Computed values

1. trigonal Y<sub>2</sub>CN<sub>2</sub>O<sub>2</sub> (P-3m1, #164), +3% (0001) biaxial strain, out-of-plane dimension fixed: HSE06 hybrid DFT theoretical VBM–CBM gap 4.96 eV
2. Cs2CdS2 (Ibam), -0.8% biaxial strain in the (010) plane: HSE06 hybrid DFT theoretical VBM–CBM gap 3.35 eV
3. Fr2CuAgS3O (Cm): DFT (PBEsol) theoretical VBM–CBM gap 0.81 eV
4. tetragonal B<sub>2</sub>NP (P-4m2, #115): HSE06 hybrid DFT theoretical VBM–CBM gap 2.18 eV
5. orthorhombic LaBrI<sub>2</sub> (Cmcm, #63), -3% equibiaxial strain in (010): rVV10 theoretical VBM–CBM gap 1.87 eV
6. hexagonal SrCu<sub>2</sub>Ga<sub>3</sub> (P6/mmm, #191): HSEsol theoretical VBM–CBM gap 0.00 eV
7. Sc2InAlN4 (R-3m), -1.5% biaxial strain in the (0001) plane: DD-r2SCANH theoretical VBM–CBM gap 2.59 eV
8. tetragonal AlBN<sub>2</sub> (P-4m2, #115), at p = 10 GPa: DFT (PBEsol) theoretical VBM–CBM gap 2.96 eV
9. orthorhombic Rb<sub>3</sub>KI<sub>4</sub> (Cmmm, #65), -3% equibiaxial strain in (001): rVV10 theoretical VBM–CBM gap 3.44 eV
10. tetragonal Ba<sub>4</sub>AuZn (P4/mmm, #123): optPBE-vdW theoretical VBM–CBM gap 0.00 eV
11. rhombohedral InGa<sub>2</sub>Al (R-3m, #166): HSE06 hybrid DFT theoretical VBM–CBM gap 0.00 eV
12. tetragonal In<sub>2</sub>GaBi<sub>3</sub> (I-4m2, #119): DFT-LDA theoretical VBM–CBM gap 0.00 eV
13. rhombohedral In<sub>3</sub>Al<sub>2</sub>P<sub>4</sub>Bi (R3m, #160): M05 theoretical VBM–CBM gap 0.92 eV
14. Sn2Pt2S7Te (Cm), +1.8% shear strain between [001] and [010]: r2SCAN meta-GGA theoretical VBM–CBM gap 0.65 eV
15. monoclinic AgAuS<sub>2</sub> (C2/m, #12), +2% [100] uniaxial strain: HSE06+D3(BJ) (remark: doubtful) theoretical VBM–CBM gap 0.68 eV
16. BaSb2B2O7 (R32): DD-PBE0 theoretical VBM–CBM gap 4.30 eV
17. Hf3Mo2WN6 (R32): r2SCAN meta-GGA theoretical VBM–CBM gap 0.00 eV
18. tetragonal Ge<sub>2</sub>Si (I-4m2, #119), [001]–[110] shear strain: +4.5%: B1WC theoretical VBM–CBM gap 0.81 eV
19. pyrargyrite (Ag<sub>3</sub>SbS<sub>3</sub>) (R3c, #161): GW (G₀W₀@r2SCAN) theoretical VBM–CBM gap 1.85 eV [measured: band gap 1.9 eV (approximate)]
20. KSrI3 (Cmcm): HSE06 hybrid DFT theoretical VBM–CBM gap 4.80 eV
21. CdInAlSe3Te (P1): DFT (PBEsol) theoretical VBM–CBM gap 1.14 eV
22. tetragonal Au<sub>2</sub>AgIn<sub>2</sub>Sn (P-4m2, #115), -0.75% equibiaxial strain in (001): rMS-RPBEl theoretical VBM–CBM gap 0.00 eV
23. α-AgGaO2 (R-3m): M06 theoretical VBM–CBM gap 2.81 eV [measured: optical gap 2.4 eV (powder, optical onset)]
24. trigonal HfSnS<sub>4</sub> (P3m1, #156), +4.5% [1-100] uniaxial strain: HSE06+D3 theoretical VBM–CBM gap 1.94 eV
25. rhombohedral KAsF<sub>6</sub> (R-3, #148), +1.5% [0001] uniaxial strain: HSE06 hybrid DFT theoretical VBM–CBM gap 8.14 eV
26. orthorhombic SnSe (Fmm2, #42), at p = 1 GPa: vdW-DF3-opt2 theoretical VBM–CBM gap 0.00 eV [measured: SnSe (orthorhombic, Pnma) at ambient pressure: band gap 0.9 eV]
27. tetragonal Rh<sub>2</sub>Cu<sub>3</sub> (I4/mmm, #139), at p = 16 GPa: r2SCAN meta-GGA theoretical VBM–CBM gap 0.00 eV
28. tetragonal TiCu<sub>2</sub>Sn (I4/mmm, #139): HISS theoretical VBM–CBM gap 0.00 eV
29. NbRhNi (I4mm), on the lattice of NbRhAu: DFT (PBEsol) theoretical VBM–CBM gap 0.00 eV
30. Zn2GeSiN4 (I-42m), -2% uniaxial strain along [001]: GW (G₀W₀@r2SCAN) theoretical VBM–CBM gap 3.44 eV
31. orthorhombic Sn<sub>2</sub>GeSi<sub>5</sub> (Cmm2, #35): HSEsol+SOC theoretical VBM–CBM gap 0.56 eV
32. tetragonal ScCo<sub>2</sub>BSi (I4mm, #107): HSE06 hybrid DFT theoretical VBM–CBM gap 0.00 eV